First-principles data

crystal  symmetry  method  volume per atom [Å³ per atom]  measured
V2GaN MAX phase  -  r2SCAN  11.8  -
triclinic Fe2Pt2O7  P-1, triclinic  r2SCAN+U  10.7  -
cubic Ca3PbTe4  Pm-3m, cubic  r2SCAN+rVV10  32.7  -
tetragonal CsRu(CN)3  P4bm, tetragonal  r2SCAN+rVV10  17.5  -
rhombohedral CaAgTiNbO6  R3, rhombohedral  r2SCAN  11.9  -
orthorhombic MgCoB4  Cmmm, orthorhombic  r2SCAN  8.4  -
orthorhombic Cs2Zn3Se4  Ibam, orthorhombic  r2SCAN  28.9  -
Re2RuIr  P-6m2  r2SCAN  14.2  -
CuMg2AlTe4  I-42m  HSE06  30.6  -
tetragonal NiSb2O4  P42/mbc, tetragonal  r2SCAN+U  15.1  volume 14.79 Å³/atom (diffraction)
rhombohedral AgCuCo2O4  R-3m, rhombohedral  r2SCAN+U  10.4  -
trigonal CaAl2C2  P-3m1, trigonal  r2SCAN  12.9  -
monoclinic Tl5V3O12  C2/c, monoclinic  r2SCAN+U  17.1  -
orthorhombic SiP2S  Pmmn, orthorhombic  rev-vdW-DF2  21.5  -
hexagonal Y2Cu2O5  P-62m, hexagonal  r2SCAN+U  13.8  Y2Cu2O5 (Pna21): volume 13.07 Å³/atom (diffraction)
orthorhombic silicon carbide  Cmc21, orthorhombic  r2SCAN  10.4  SiC (27-layer polytype, R3m): volume 10.34 Å³/atom (diffraction)